DFT results

Q: What does MACE-MPA-0 (machine-learned potential) give for bismuth iron aluminum oxide (Bi2FeAlO6) [I4/m]?
A: The lowest optical phonon at the zone centre (negative if imaginary) is -174.8 cm⁻¹.

Task: estimate the revPBE result for ordered Na0.5Li0.5NbO3 [R3].
Answer: theoretical smallest direct gap 4.038 eV

Experiment gives ZnO (P63mc) a highest zone-centre phonon of 552 cm⁻¹ (the silent B1 mode, at 10 K, by inelastic neutron scattering, on a single crystal).
Q: What does r2SCAN give for zinc oxide (ZnO) [F-43m] (remark: without LO-TO splitting)?
A: The highest zone-center phonon frequency is 399 cm⁻¹.

Task: estimate the PBEsol result for Heusler FeCo2In [Fm-3m] (at 3 GPa).
Answer: mean Fermi velocity 5.765 10⁵ m/s and largest spin moment on one atom 2.781 μB

Task: estimate the PET-MAD-S 1.6 (machine-learned potential) result for ordered Ta0.5Nb0.5C [P-6].
Answer: shear modulus (Hill average) 137.1 GPa, Young's modulus (Hill average) 349.9 GPa, elastic constant C11 413.6 GPa, elastic constant C12 208.0 GPa, elastic constant C13 127.8 GPa and elastic constant C33 600.8 GPa

Measurements on ScH2 (Fm-3m) find a volume of 9.12 Å³/atom (diffraction).
Q: What does PBE give for fcc ScH2?
A: The volume is 9 Å³ per atom.

Task: estimate the PBEsol result for Pt2Zn3 intermetallic [P63/mmc].
Answer: lowest optical phonon at the zone centre (negative if imaginary) 44.97 cm⁻¹

Task: estimate the PBE result for cesium gold silver chloride (CsAuAgCl3) [Ama2].
Answer: mean electron effective mass 0.99 electron masses

Task: estimate the PBE result for Li6PBi [P-6m2] (-1.5% (0001) biaxial strain).
Answer: energy relative to the unstrained cell 2.575 meV/atom and mean in-plane stress, positive in tension -1.536 GPa

Q: What does PBE give for NiZnSn4 intermetallic [I4/mcm]?
A: The volume is 22 Å³ per atom.

Q: What does optB88-vdW give for Mo2NbS3Se3 [P3m1]?
A: The formation energy is -1.0 eV per atom.

Q: What does PET-OMAD-S (machine-learned potential) give for ordered Cs0.5Na0.5PbI3 [P4/mmm]?
A: The volume is 48 Å³ per atom.

Task: estimate the revTPSS result for bismuth titanium iron oxide (Bi2TiFeO6) [Amm2].
Answer: net magnetic moment 0.4 μB per atom

Q: What does PBEsol give for η2-CuAl (initially P-1)?
A: The density of states within about 0.2 eV of the Fermi level is 0.212 states/eV per atom and the energy relative to the C2/m structure is -0.85 meV/atom.

Task: estimate the LDA result for alpha-NaS [P-62m] (-1% (0001) biaxial strain).
Answer: hole mass (harmonic mean over directions) 1.002 m_e

Q: What does MACE-MPA-0 (machine-learned potential) give for Rh2CuAl2 intermetallic [P3m1] (remark: without LO-TO splitting)?
A: The highest zone-center phonon frequency is 330 cm⁻¹.

Q: What does mBJ give for H2CdSnO4 [Pm]?
A: The mean electron effective mass is 0.36 electron masses.

As measured, K2WO4 (C2/m) has a = 12.39, b = 6.105, c = 7.56 Å (crystal structure determination, on the paper's own axes) and a density of 4.208 g/cm³ (monoclinic).
Q: What does PBEsol give for potassium tungsten oxide (K2WO4) [C2/m]?
A: The lattice constant a is 12.34 Å, the lattice constant b is 6.108 Å, the lattice constant c is 7.530 Å, the density is 4.242 g/cm³, the mean distance to the nearest neighbour is 2.040 Å and the β of the conventional cell is 115.9 °.

Q: What does PBEsol give for potassium scandium hafnium oxide (KScHf2O6) [Pmm2] (remark: doubtful)?
A: The hole mass (harmonic mean over directions) is 2.082 m_e.

Task: estimate the PBE result for H2NbBiO6 [R-3].
Answer: volume 10 Å³ per atom

Q: What does PBEsol give for ordered Sn0.5Ge0.25Si0.25 [P-4m2]?
A: The volume is 28 Å³ per atom.

Task: estimate the GLLB-SC result for Ba3S2Se [P-6m2].
Answer: mean electron effective mass 0.60 electron masses

Task: estimate the LDA result for CdSnSeTe [P4/mmm] (at the lattice parameters of SnGeSeTe).
Answer: density of states within about 0.2 eV of the Fermi level 0.225 states/eV per atom and mean Fermi velocity 7.211 10⁵ m/s

Q: What does PBE give for orthorhombic MnCaO3 (antiferromagnetic order between adjacent (010) planes)?
A: The volume is 11 Å³ per atom.